SrAg₂As₂ in #129, on the lattice of SrPt2As2 | DFT-PBE (remark: doubtful) | average DOS within approximately ±0.2 eV of the Fermi level 0.372 states/eV per atom
Zr₂NbCN₂ in #8, Cm order with 44% unlike pairs | DFT-PBEsol (remark: doubtful: the average over energy may be far from the value at the Fermi level itself, and can even change the other way) | average DOS within approximately ±0.4 eV of the Fermi level 0.468 states/eV per atom
BeSiCSe, 2D sheet | DFT-r2SCAN (remark: doubtful) | IP 5.15 eV
ScTaO₄ (scandium tantalate) in #65, -3.6% biaxial strain in the (001) plane | DFT-PBE | average volume per atom 11.6 Å³/atom
Ga₆NP₅ in #21, +2.4% biaxial strain in the (001) plane | DFT (LDA) | effective mass of electrons 0.07 m0
ordered Bi₂Se₀.₇₅S₀.₂₅ in #156, +0.8% uniaxial strain along [0001] | GFN1-xTB (tight binding) (remark: doubtful: it relaxed to a cell whose proportions differ from the given one's by over 8%) | average volume per atom 27.9 Å³/atom
DyCo2SnGe in I4mm | DFT-PBE | formation enthalpy -0.42 eV per atom
WNb₂VO₈ in #6 | DFT-PBEsol | formation enthalpy -2.40 eV per atom
Sb₂Te₃ (antimony telluride) in #166 | PBE+D3(BJ) | lowest zone-center optical phonon frequency (negative if imaginary) 51.98 cm⁻¹
Pb₂TiSnO₆ in #25, +1% biaxial strain in the (010) plane | DFT-PBE | effective mass of electrons 0.64 m0
GePH6F, sheet | DFT-PBEsol (remark: doubtful) | CBM depth below vacuum 2.95 eV
FeCoW₂O₈ in #3 | DFT-PBE | minimum first-shell coordination distance d_min of Co 2.073 Å | distance from Co to its farthest first-shell neighbor 2.131 Å
Fe₃Co₃PtNi₅ in #6 | PET-OMat-S (machine-learned potential) | incompressibility 176 GPa
Ni3S2 in R32, -2.4% uniaxial strain along [11-20] | DFT (LDA) | average DOS within approximately ±0.2 eV of the Fermi level 0.380 states/eV per atom
SnC in P63/mmc | DFT (LDA) | formation enthalpy 1.33 eV per atom
CuTaO₃ in #63 | DFT-PBE | G_VRH 14.68 GPa | Young's modulus (Voigt–Reuss–Hill average) 40.11 GPa | isotropic Poisson ratio (VRH) 0.366
ordered In₀.₅Al₀.₅N in #156 | RPBE | calculated band-gap energy 0.90 eV [experimental value: In0.5Al0.5N (alloy, wurtzite, P63mc): optical gap = 2.56 eV (film, sputtered on sapphire, degenerate n-type 10^20-10^21 cm-3, Burstein-Moss shifted)]
Sc3InN4 in C2/m, +1.5% biaxial strain in the (001) plane | PET-OMat-S (machine-learned potential) | average volume per atom 12.1 Å³/atom
AgBiO₂ in #99 | vdW-DF2 (remark: doubtful: the gap is so narrow that the bands may be crossed or inverted) | calculated smallest direct gap 0.531 eV
Sr₂Hf₇O₁₆ in #148, -0.75% biaxial strain in the (0001) plane | MACE-MPA-0 (machine-learned potential) | strain energy 1.478 meV/atom | ⟨σ_∥⟩ (tension positive) -2.508 GPa
SbB₂N₃ in #12 | DFT-r2SCAN (remark: doubtful: it includes the strain energy of another functional's geometry) | formation enthalpy -0.42 eV per atom
CaSe2 in I4/mmm, +3% uniaxial strain along [001], other dimensions held | PET-MAD-S 1.6+D3(BJ) (machine-learned potential) | lowest zone-center optical phonon frequency (negative if imaginary) 33.28 cm⁻¹
Ca3GeO in Pm-3m, on the lattice of Ca3PbO | DFT-PBEsol (remark: without LO-TO splitting) | ω_max(Γ) 287 cm⁻¹
TiW in Cmmm, +3% uniaxial strain along [010], other dimensions held | DFT-r2SCAN | lowest zone-center optical phonon frequency (negative if imaginary) 141.8 cm⁻¹
Ba₂LaAg₅Se₆ in #12, on the lattice of Ba2LaAg5S6 | DFT-PBEsol | harmonic average of the effective mass of holes over crystal directions 0.493 m0
Lu3NiGa5 in P-62m | MACE-MPA-0 (machine-learned potential) | average volume per atom 18.4 Å³/atom
LaYTi2O6 in P3m1, on the lattice of LaYSc2O6 | DFT-HSE06 | largest atomic spin magnetic moment 1.002 Bohr magnetons
1T-tungsten ditelluride | MACE-MPA-0 (machine-learned potential) (remark: doubtful: it includes the strain energy of another functional's geometry) | ΔE relative to Pmn21 184.6 meV/atom
ordered GaAs₀.₅Sb₀.₅ in #46 | revPBE+D3(BJ) (remark: doubtful: it includes the strain energy of another functional's geometry) | E − E(R3m ordering) -2.478 meV/atom
β-lithium phosphate in #31 | DFT-PBEsol | harmonic average of the effective mass of holes over crystal directions 3.196 m0
MoO₃ (molybdenum trioxide), 2D sheet, +1.5% biaxial strain in its plane | DFT (LDA) | CBM depth below vacuum 7.00 eV
GaS in R-3m | DFT (LDA) | average volume per atom 20.6 Å³/atom [experimental value: GaS (P63/mmc): volume = 21.57 Å³/atom (diffraction)]